DFT results

InAlPSb [P3m1] was studied in DFT (r2SCAN) (remark: without LO-TO splitting), where its highest zone-center phonon frequency equals 334 cm⁻¹. Co3Cu2 [P3m1] (+1% biaxial strain in the (0001) plane) was studied in DFT-PBE, where its net magnetic moment equals 0.95 μB per atom. Within PBE+D3, γ-Si3N4 [Fd-3m] is found to have a mean electronic relative permittivity of 5.244. In experiments on Si3N4 (P63/m), the electronic permittivity is 4. Within PBE+D3(BJ), MoReS3Se [P3m1] is found to have a volume of 17.6 Å³ per atom. Within optB88-vdW, Mg4VN4 [P-43m] (remark: doubtful: it includes the strain energy of another functional's geometry) is found to have a formation energy of -0.73 eV per atom. Re3Mn3In2C2 [P-4m2] (ε_biax = -3% in the (001) plane) was studied in DFT-PBEsol (remark: not the ground state), where its strain normal to the (001) plane equals 1.905 %. NiCuAl [F-43m] (on the lattice of PtCuAl) was studied in DFT-PBEsol, where its density of states within about 0.2 eV of the Fermi level equals 0.595 states/eV per atom, its mean Fermi velocity equals 6.629 10⁵ m/s and its largest spin moment on one atom equals 0.000 μB. Within PET-MAD-S 1.6 (machine-learned potential), TaSbO5 [I4mm] (remark: without LO-TO splitting) is found to have a highest zone-center phonon frequency of 999 cm⁻¹. Al6P5N [P31m] was studied in DFT-PBEsol, where its elastic constant C13 equals 51.88 GPa, its elastic constant C33 equals 196.4 GPa, its elastic constant C44 equals 39.97 GPa, its Poisson's ratio (Hill average) equals 0.286, its Vickers hardness (empirical estimate) equals 7.447 GPa and its longitudinal speed of sound in a polycrystal equals 8.108 km/s. Within DFT (r2SCAN), MgMn3Zn4O8 [Cm] is found to have a net magnetic moment of 0.31 μB per atom. Within DFT-PBE, K2SnWO6 [P4/mmm] is found to have a computed band gap of 0.00 eV. Within DFT (r2SCAN), YScAlN3 [Imm2] is found to have a computed smallest direct gap of 1.555 eV.